tetragonal Rb₂NaFe₂F₇ (rubidium sodium iron fluoride) in I4/mmm by r²SCAN => largest on-site spin moment 3.660 μ_B
monoclinic CrI₂ (chromous iodide) in P2₁, under uniaxial strain of -3% in the [100] direction by HSE06 => largest on-site spin moment 3.796 μ_B; vs expt.: unstrained CrI2 (Cmc21): ordered moment 2.95 μB (for Cr, 8 K, time-of-flight neutron powder diffraction)
MnP-type iron monoarsenide in Pnma, +1.5% (001) biaxial strain by PBEsol => largest on-site spin moment 0.993 μ_B, average in-plane stress (tensile positive) 4.320 GPa; vs expt.: unstrained FeAs (MnP type, Pnma): ordered moment 0.5 μB (for Fe, double-helical spin order)
rhombohedral AgCrS₂ (silver chromium disulfide) in R3m, under uniaxial strain of -0.75% in the [1-100] direction by PBEsol => largest on-site spin moment 2.826 μ_B, total energy per atom referenced to zero strain 0.316 meV per atom, uniaxial stress σ (positive in tension) -0.691 GPa; vs expt.: unstrained AgCrS2 (R3m): ordered moment 2.66 μB (for Cr, 1.5 K, neutron powder diffraction)
AgMn3F7 in Imma by PBE+U => largest on-site spin moment 4.680 μ_B
orthorhombic V-Ag-Cd compound VAg₄Cd in Cmc2₁ by PBE => largest on-site spin moment 2.670 μ_B
tetragonal EuFe₂PAs in I4mm by WC => largest on-site spin moment 6.613 μ_B
Fe2MnAs2O10 in Fddd by PBE+U => largest on-site spin moment 4.620 μ_B
tetragonal LiLaRu₂O₆ (lithium lanthanum ruthenium oxide) in P4/mmm, at 20 gigapascals by LDA (remark: doubtful) => largest on-site spin moment 0.000 μ_B
trigonal Cs₂AgCrCl₆ (cesium silver chromium chloride) in P-3m1 by r²SCAN => largest on-site spin moment 2.831 μ_B
trigonal CeOTe in P3m1, +1.6% (11-20) biaxial strain by PBE => largest on-site spin moment 0.157 μ_B, total energy per atom referenced to zero strain 1.276 meV per atom, average in-plane stress (tensile positive) 0.529 GPa
tetragonal Ti-Ta-Pd-Ni compound TiTa₂Pd₅Ni₄ in I4/mmm by PBE => largest on-site spin moment 0.000 μ_B
tetragonal Eu-Pd-Sn compound EuPd₂Sn₂ in P4/nmm by PBE+U => largest on-site spin moment 6.730 μ_B
RbKVF5 in C2/m by PBE+U => largest on-site spin moment 1.890 μ_B
Mn2BiI in P3m1 by PBE+U => largest on-site spin moment 4.523 μ_B
rhombohedral Cu₂Sc₃GaO₈ (copper scandium gallium oxide) in R-3m by PBEsol+U => largest on-site spin moment 0.837 μ_B
monoclinic MnZnS₂ (manganese zinc sulfide) in Cm, +2% (010) biaxial strain by LDA => largest on-site spin moment 3.846 μ_B
hexagonal Y-Fe-In compound Y₁₀FeIn₃ in P6₃/mmc by PBE => largest on-site spin moment 0.000 μ_B
ordered CrI₀.₅Br₂.₅, two-dimensional (2D) nanosheet by HSEsol => largest on-site spin moment 3.106 μ_B
CoVRhO4 in Imma by PBE+U => largest on-site spin moment 2.660 μ_B
Cr3AlN in Pm-3m, on the lattice of Cr3GaN by PBEsol => largest on-site spin moment 0.000 μ_B, polycrystalline Poisson's ratio ν (Hill average) 0.303, longitudinal sound velocity v_l (polycrystalline) 8.333 km s⁻¹, polycrystalline transverse sound velocity 4.434 km s⁻¹, elastic Debye temperature θ_D 667.6 K
NaBaV2F11 in I4/m by r²SCAN => largest on-site spin moment 1.020 μ_B
monoclinic Li₂CrO₃ (lithium chromium oxide) in C2/m by AM05 (remark: not the ground state) => largest on-site spin moment 1.624 μ_B
rhombohedral BiFeO3 in R3c by PBE+U => largest on-site spin moment 4.220 μ_B; vs expt.: ordered moment 3.75 μB (R3c, for Fe)